DFT results

DFT (LDA) gives VSn2 in Fddd, no. 70 (uniaxial strain ∥ [010]: +1.6%) a density of states within about 0.4 eV of the Fermi level of 0.698 states/eV per atom. MS2 gives a sheet of GeSb2Te4 (+1.5% biaxial strain in its plane) (remark: doubtful) an electron affinity of 4.96 eV. DFT-PBE gives Ag2InSn in P-6m2, no. 187 a lattice constant a of 3.318 Å, a lattice constant c of 9.297 Å, a density of 8.416 g/cm³, a mean distance to the nearest neighbour of 2.990 Å, a shortest distance from Ag to its first shell of neighbours of 2.968 Å and a longest distance from Ag to its first shell of neighbours of 3.318 Å. PET-MAD-S 1.6 (machine-learned potential) gives Si2GeSn in R3m, no. 160 an energy of formation of 0.13 eV per atom. DFT-r2SCAN predicts that CaLa2Se4 in I-42d, no. 122 (using the CaLa2S4 cell parameters) has a mean distance to the nearest neighbour of 2.914 Å and a mean distance from the Se site to its 9 nearest neighbours of 3.115 Å. DFT-PBE gives VReS4 in P-3m1 a density of states within about 0.4 eV of the Fermi level of 0.695 states/eV per atom, a spin polarisation near the Fermi level of -5.76 % and a largest spin moment on one atom of 0.458 μB. DFT-PBE predicts that niobia (Nb2O5) in Cmmm, no. 65 (uniaxial ε_[001] = +2%, ε_⊥ = 0) has a hole mass (harmonic mean over directions) of 2.203 m_e. WC gives TaNbC2 in P4/mmm a density of states within about 0.2 eV of the Fermi level of 0.340 states/eV per atom and a mean Fermi velocity of 8.503 10⁵ m/s. DFT-PBEsol predicts that Mn2Fe2PtNi3 in Amm2, no. 38 (uniaxial strain ∥ [100]: +0.5%) has a net moment of 1.75 μB per atom. CHGNet 0.3.0 (machine-learned potential) predicts that TiBiSc2O6 in R3 (remark: without LO-TO splitting) has a top optical phonon of 504 cm⁻¹. DFT-PBEsol predicts that a sheet of InGaSeTe has a mean in-plane Young's modulus of the sheet of 50.43 N/m. DFT-PBEsol gives Ca4As2S in P3m1 an energy of formation of -1.01 eV per atom. DFT-PBE gives RhCu in P63/mmc an energy of formation of 0.08 eV per atom. DFT-r2SCAN predicts that Ge2ZrNbO6 in Pmm2, no. 25 has a volume of 13.7 Å³ per atom. DFT-r2SCAN gives Na2TaNbO6 in P4/mmm (remark: doubtful: it includes the strain energy of another functional's geometry) an energy relative to the P4mm structure of 3.14 meV/atom. PBE+U gives Li2CoF5 in C2/c, no. 15 a volume of 10.7 Å³ per atom. PET-OMAD-S (machine-learned potential) gives InB2N3 in Cmc21 (+1.5% biaxial strain in the (100) plane) a volume of 8.5 Å³ per atom. DFT-PBE predicts that Pb2HfTiO6 in P4mm has a density of 8.807 g/cm³, a mean distance to the nearest neighbour of 2.058 Å, a lattice constant a of 5.685 Å, a lattice constant c of 4.298 Å and a shortest distance from Pb to another atom of 2.554 Å. DFT-PBEsol gives TaW7 in P2/m (-0.75% uniaxial strain along [001]) a theoretical band gap of 0.00 eV. DFT-HSE06 gives Zr2HfO6 in P-3m1 a theoretical smallest direct gap of 5.277 eV. DFT-PBEsol predicts that CuMn4FeS8 in F-43m, no. 216 has a net moment of 0.54 μB per atom. DFT (LDA) gives alpha-stannous oxide in P4/nmm, no. 129 (+0.8% (100) biaxial strain) a volume of 16.8 Å³ per atom. Experiment gives unstrained SnO (P4/nmm) a volume of 17.48 Å³/atom (diffraction). DFT-PBE gives SnZnSe2 in P3m1, no. 156 a hole mass (harmonic mean over directions) of 0.358 m_e. SevenNet-0 (machine-learned potential) gives MnPtGa in P6_3/mmc, no. 194 (-1.6% (0001) biaxial strain) a volume of 14.9 Å³ per atom. In the lab, unstrained MnPtGa (P63/mmc) shows a volume of 15.08 Å³/atom (diffraction). MACE-MPA-0 (machine-learned potential) predicts that YSc2Al2N5 in R-3m, no. 166 (remark: without LO-TO splitting) has a top optical phonon of 668 cm⁻¹. DFT-PBE gives Ga3AsSb2 in Imm2 a lattice constant a of 4.293 Å, a lattice constant b of 12.86 Å, a lattice constant c of 6.049 Å, a density of 5.248 g/cm³ and a mean distance to the nearest neighbour of 2.563 Å. GW (G0W0@PBE) predicts that GeSiO4 in P2_1, no. 4 has a theoretical smallest direct gap of 7.722 eV. PET-OMat-S (machine-learned potential) predicts that GeSb2SeTe3 in Imm2, no. 44 has an energy of formation of -0.05 eV per atom. DFT-PBE gives CoPd3Si8 in R-3m, no. 166 a volume of 15.3 Å³ per atom. DFT-PBEsol gives TaNbSi2 in R-3m (at 20 GPa) a density of states within about 0.2 eV of the Fermi level of 0.602 states/eV per atom. PET-OMat-S (machine-learned potential) gives Hf2ZrTi2N5 in Cm (+2.4% biaxial strain in the (010) plane, other dimensions held) an energy relative to the unstrained cell of 21.97 meV/atom and a mean in-plane stress, positive in tension of 12.31 GPa. DFT-r2SCAN predicts that anatase-type stannic oxide in I4_1/amd, no. 141 ((001)-plane biaxial strain: +2.4%, cell clamped out of plane) has a lowest optical phonon at the zone centre (negative if imaginary) of 143.7 cm⁻¹, a mean electronic relative permittivity of 3.937 and a long-wavelength refractive index (mean over directions) of 1.984. Experiment gives unstrained SnO2 (P42/mnm) an electronic permittivity of 4.1 (approximate value). Experiment gives unstrained SnO2 (tetragonal, P42/mnm) a refractive index of 1.997 (293 K).